| Crystal | Symmetry | Case | Functional | Remark | Result | experimental value |
|---|---|---|---|---|---|---|
| tetragonal CuPt2Zr | No. 139 | - | r2SCAN | - | crystal density 14.43 g/cc; average nearest-neighbor distance 2.797 Å; lattice constant a 4.010 Å; unit-cell parameter c 7.798 Å; average Zr-site bond length (12 nearest neighbors) 2.810 Å | - |
| hexagonal LiMg5 | No. 189 | - | vdW-DF3-opt1 | - | theoretical Eg 0.00 eV | - |
| orthorhombic Al4CuNiIr2 | No. 65 | - | AM05 | - | formation enthalpy -0.69 eV per atom | - |
| orthorhombic CdMgSTe | No. 25 | (001) plane strained biaxially by -4.5%, remaining dimensions unchanged | PBEsol | - | strain energy Es 41.87 meV/atom; average in-plane stress (tensile positive) -5.733 GPa | - |
| hexagonal Sn2Al3RuZr3 | No. 189 | - | LDA | - | theoretical Eg 0.00 eV | - |
| tetragonal ZnMgBa | No. 129 | - | r²SCAN+rVV10 | - | theoretical Eg 0.00 eV | - |
| tetragonal SnMnLi2Se4 | No. 82 | under biaxial strain of +3% in the (001) plane | SCAN | - | theoretical Eg 1.82 eV | unstrained SnMnLi2Se4 (orthorhombic): band gap 2.03 eV |
| triclinic Au2P2TeSe3 | No. 1 | - | rVV10 | - | K0 34 GPa | - |
| rhombohedral Zn2Zr3Y2 | No. 160 | - | PET-MAD-S 1.6 (machine-learned potential) | - | G_Hill 31.05 GPa; Hill-averaged Young's modulus 80.88 GPa; C11 126.8 GPa; C12 50.57 GPa; C13 33.62 GPa; C33 125.2 GPa | - |
| trigonal LaCaCsI6 | No. 149 | - | r2SCAN | - | crystal density 3.648 g/cc; average nearest-neighbor distance 3.231 Å; lattice constant a 8.178 Å; unit-cell parameter c 8.436 Å; average I-site bond length (2 nearest neighbors) 3.165 Å | - |
| lonsdaleite Si | - | - | HSE06 | without LO-TO splitting | highest optical phonon frequency at Γ 523 1/cm | highest zone-centre phonon 516 cm⁻¹ (4-layer polytype, powder, Raman at room temperature) |
| Mg2CuPt3Zn6 | Imm2 | - | r²SCAN+SOC | - | density of electronic states g(E) within roughly 0.4 eV on either side of the Fermi level 0.312 states/eV per atom; ΔE_mix vs. P6/mmm MgPt2Zn3 and P6/mmm MgCu2Zn3 -19.45 meV/atom | - |